First-principles data

Compound  Symmetry  Case  Theory  Remark  Highest zone-center phonon frequency [cm-1]  lab value
SrRhSn  #129  -  rev-vdW-DF2  without LO-TO splitting  177  -
Cd2HgSe3  #36  -  DFT-r2SCAN  without LO-TO splitting  189  -
Ba2LiAuAs2  #187  ε_biax = +1% in the (10-10) plane  PET-OMat-S (machine-learned potential)  without LO-TO splitting  328  -
TiNb2N3  #186  -  DFT-PBEsol  without LO-TO splitting  613  -
Sn3Ge2S10  #164  -  r²SCAN+rVV10  without LO-TO splitting  382  -
In2Hf2O7  #12  -  DFT-PBEsol  without LO-TO splitting  910  -
GdScO2  R-3m  on the lattice of LuScO2  SevenNet-l3i5 (machine-learned potential)  without LO-TO splitting  655  -
In2AlGaP3As  #8  -  DFT-PBEsol  without LO-TO splitting  397  -
Ga3PSb2  #156  -  DFT-r2SCAN  without LO-TO splitting  345  -
YRu2RhB2  #65  -  PET-OMat-S (machine-learned potential)  without LO-TO splitting  608  -
In3BN2P2  #115  -  PET-OMAD-S (machine-learned potential)  without LO-TO splitting  641  -
ScCuOTe  #129  -  DFT-PBEsol  without LO-TO splitting  518  -
PbZn4Se3Te2  #160  -  DFT-r2SCAN  without LO-TO splitting  214  -
B20 CoSi  #198  uniaxial [111] strain of +3%  vdW-DF2  without LO-TO splitting  388  unstrained CoSi (P213): highest zone-centre phonon = 420 cm⁻¹ (single crystal, infrared reflectivity)
anatase TiO2  #141  uniaxial [100] strain of +1.5%  DFT-r2SCAN  without LO-TO splitting  628  unstrained TiO2 (anatase, I41/amd): highest zone-centre phonon = 639 cm⁻¹ (powder, Raman)
ScInS3  P21/m  +1.5% uniaxial strain along [010]  PET-OMat-S+D3(BJ) (machine-learned potential)  without LO-TO splitting  361  -
CuGaSe2  #115  -  DFT-r2SCAN  without LO-TO splitting  261  CuGaSe2 (chalcopyrite, I-42d): highest zone-centre phonon = 273 cm⁻¹ (single crystal, E mode, Raman)
Al8P4As3Sb  #156  uniaxial [11-20] strain of -1.5%  DFT-PBEsol  without LO-TO splitting  456  -
CrNi4  I4/m  -  BEEF-vdW  without LO-TO splitting  273  -
Pb4MgSe4Te  #44  in the Hg4MgSe4Te lattice  PET-OMat-S (machine-learned potential)  without LO-TO splitting  386  -
MnFe2Ni  I4/mmm  +1% biaxial strain in the (001) plane  PET-OMat-S (machine-learned potential)  without LO-TO splitting  262  -
Sn5S2SeTe2  #12  -  MACE-MPA-0 (machine-learned potential)  without LO-TO splitting  162  -
TiTe3  #11  under an applied pressure of 8 GPa  HSE06+D3(BJ)  without LO-TO splitting  316  -
PtRhB2  I-4m2  at 3 GPa  PET-MAD-S 1.6 (machine-learned potential)  without LO-TO splitting  869  -
Ba2CuO2F  #166  -  PET-OMAD-S (machine-learned potential)  without LO-TO splitting  642  -
TiSe3  P21/m  +3.6% shear strain between [010] and [100]  r²SCAN+D3(BJ)  without LO-TO splitting  338  -
TiSiSb  #129  -  DFT-PBEsol  without LO-TO splitting  331  -
Mg5PdAl  #123  -  HISS  without LO-TO splitting  277  -
BaGaAlTe4  #125  -  PET-OMat-S+D3(BJ) (machine-learned potential)  without LO-TO splitting  326  -
HfZrTiTe6  P3m1  -  r²SCAN+rVV10  without LO-TO splitting  252  -
CaMgCu  #107  -  PET-OMat-S (machine-learned potential)  without LO-TO splitting  237  -
Na2Mg2Si2O7  #162  -  MACE-MPA-0 (machine-learned potential)  without LO-TO splitting  1055  -